DFT results

compound & space group & case & method & remark & result & lab value \\
\hline
Mo$_{5}$Ti & No. 12 & - & r²SCAN & - & DOS within ~0.2 eV of E$_{F}$ 0.531 states/eV per atom; unscreened plasma energy averaged over polarisation directions 6.275 eV; direction-averaged ρλ 8.788 10⁻¹⁶ Ω m² & - \\
SrRuIrSe6 & P312 & - & LDA & - & DOS within ~0.2 eV of E$_{F}$ 0.443 states/eV per atom & - \\
Si4C3Ge & I-42m & +1% uniaxial strain along [110], other dimensions held & MN12-SX & - & theoretical VBM–CBM gap 0.91 eV & - \\
Co$_{4}$La$_{2}$Sb$_{3}$As & No. 38 & - & SevenNet-0 (machine-learned potential) & - & polycrystalline transverse sound velocity 1.672 km/s; Debye temperature from elastic constants 207.0 K & - \\
CrW$_{3}$ & No. 65 & - & HISS & - & volume per atom 14.7 Å³/atom & - \\
Li$_{4}$Rb$_{2}$PSb & No. 25 & on the lattice of Cs2Li4PSb & HSE06 & - & lowest Γ-point phonon frequency excluding acoustic modes (imaginary reported as negative) 31.03 1/cm & - \\
CuSr$_{2}$O$_{3}$ & No. 71 & +2% biaxial strain in the (010) plane, other dimensions held & optB88-vdW & - & theoretical VBM–CBM gap 0.00 eV & unstrained CuSr2O3 (single-chain cuprate, Immm): band gap 1.5 eV \\
NbW5V2 & I4/mmm & - & PET-OMAD-S (machine-learned potential) & without LO-TO splitting & top zone-centre optical mode 280 1/cm & - \\
Sn4CdSeTe4 & R3m & on the lattice of Sn4GeSeTe4 & HSE12 & - & theoretical VBM–CBM gap 0.31 eV & - \\
NiCu$_{2}$Sr$_{2}$O$_{2}$Se$_{2}$ & No. 139 & - & GGA-PBEsol & - & total magnetic moment per atom 0.02 μ_B/atom & - \\
K$_{4}$IBrCl$_{2}$F$_{4}$ & No. 38 & - & r2SCAN0 & - & theoretical VBM–CBM gap 4.32 eV & - \\
Si$_{3}$Ge$_{2}$Sn & No. 156 & -2.4% uniaxial strain along [0001], other dimensions held & r²SCAN & - & energy relative to the unstrained structure 7.460 meV per atom; uniaxial stress σ (positive in tension) -4.260 GPa & - \\
VBaO$_{2}$H & No. 123 & - & r²SCAN & - & lowest Γ-point phonon frequency excluding acoustic modes (imaginary reported as negative) 162.9 1/cm & - \\
ZrHfS$_{3}$Se & No. 6 & - & r2SCAN+D3(BJ) & - & formation energy per atom -1.80 eV atom⁻¹ & - \\
NaAg3TiSe4 & P-43m & - & LDA & without LO-TO splitting & top zone-centre optical mode 315 1/cm & - \\
Sn$_{3}$NbSe$_{8}$ & No. 10 & - & r²SCAN & - & theoretical VBM–CBM gap 0.00 eV & - \\
HfLa$_{2}$MgO$_{6}$ & No. 12 & - & DD-RSH-CAM & - & theoretical VBM–CBM gap 6.87 eV & - \\
In$_{2}$CaSr$_{2}$As$_{4}$ & No. 12 & - & r2SCAN+D3(BJ) & - & volume per atom 27.8 Å³/atom & - \\
TiNbB$_{4}$ & No. 191 & on the lattice of ZrTiB4 & GGA-PBEsol & - & 300 K lattice-scattering resistivity in the basal plane 6.918 micro-ohm cm; c-axis resistivity due to electron-phonon scattering at 300 K 7.784 micro-ohm cm; electron-phonon mass enhancement parameter λ 0.324; 300 K electron mean free path 13.30 nm & - \\
WRb$_{2}$CsO$_{3}$F$_{3}$ & No. 146 & - & HSE06 & doubtful: it includes the strain energy of another functional's geometry & ΔH$_{mix}$ relative to Rb$_{3}$WO$_{3}$F$_{3}$ (R3) and Cs$_{3}$WO$_{3}$F$_{3}$ (R3) -6.034 meV per atom & - \\
Ga$_{2}$Zn$_{2}$O$_{5}$ & No. 160 & +3% biaxial strain in the (10-10) plane, other dimensions held & GGA-PBEsol & without LO-TO splitting & top zone-centre optical mode 621 1/cm & - \\
NiPtMo$_{2}$ & No. 25 & - & LDA & - & DOS within ~0.2 eV of E$_{F}$ 0.791 states/eV per atom; average v$_{F}$ 3.430 10⁵ m/s & - \\
CoMoVTi & No. 216 & - & r²SCAN & - & formation energy per atom -0.17 eV atom⁻¹ & - \\
ZnPtRhNb & No. 119 & - & r²SCAN & - & ρλ figure of merit for basal-plane transport 36.16 10⁻¹⁶ Ω m²; bulk resistivity × MFP, c direction 15.61 10⁻¹⁶ Ω m² & - \\